DFT results

DyVO4 (space group I41/a) by HSE06 (remark: 4f levels left out) => computed electronic band gap 4.4 eV; vs measured: DyVO4 (I41/amd): band gap 3.65 eV (powder, diffuse reflectance)
gamma-In2Se3 (space group P61) by HSE06 => computed electronic band gap 2.0 eV; vs measured: band gap 2.0 eV (γ, approximate)
SrAg2GeS4 (space group I-42m) by HSE06 => computed electronic band gap 1.4 eV; vs measured: band gap 1.73 eV (tetragonal Ag2BaGeS4 type, powder, diffuse reflectance)
NbCoGe (space group F-43m) by r2SCAN => computed electronic band gap 1.3 eV
Li4Ni3Ti3Sb2O16 (space group Cm) by r2SCAN+U => computed electronic band gap 1.4 eV
Sr2Ti3O8 (space group C2/m) by DD-r2SCANH with spin-orbit coupling => computed electronic band gap 3.9 eV
AgHg2BSe4 (space group I-4) by r2SCANh => computed electronic band gap 0.6 eV
HfVO4 (space group Cmmm) by HSE06 => computed electronic band gap 2.6 eV
Pd3Sn4 (space group C2/m) by PBEsol => computed electronic band gap 0.0 eV
CrO(PO4) (space group Pnma) by HSE06 => computed electronic band gap 3.1 eV
Zr3B4 (space group Immm) by r2SCAN => computed electronic band gap 0.0 eV
PrSeBr (space group P21/c) by r2SCAN+rVV10 (remark: 4f levels left out) => computed electronic band gap 2.5 eV
monoclinic aluminium niobate, start: r²SCAN by GW (G0W0@r2SCAN) => computed electronic band gap 5.9 eV
skutterudite Sn3Ir2Te3 (space group R-3) by HSE06 => computed electronic band gap 1.1 eV
CsPd2Sb (space group Pmmn) by r2SCAN => computed electronic band gap 0.0 eV
BaMn2Fe4O11 (space group Cc) by r2SCAN+U => computed electronic band gap 1.4 eV
rhombohedral ZnIn2S4 (space group R3m) by HSE06 => computed electronic band gap 1.1 eV; vs measured: band gap 2.99 eV (single crystal, 91 K, optical absorption)
Cu2HgSnSe2S2 (space group C2) by HSE06 => computed electronic band gap 0.5 eV
Be4TeO7 (space group F-43m) by HSE06 => computed electronic band gap 3.5 eV
Na3Ga3Te2O12 (space group Ia-3d) by TASK => computed electronic band gap 3.6 eV
In6Ti2O13 (space group R-3) by DD-r2SCANH with spin-orbit coupling => computed electronic band gap 5.0 eV
YMn4Al8 (space group I4/mmm) by r2SCAN => computed electronic band gap 0.0 eV
Ca3GaN3 (space group P63/m) by r2SCAN => computed electronic band gap 1.3 eV
BaNb2O6 (barium metaniobate) (space group Pbam) by HSE06 => computed electronic band gap 4.1 eV; vs measured: BaNb2O6 (C2221): band gap 3.77 eV (powder, diffuse reflectance)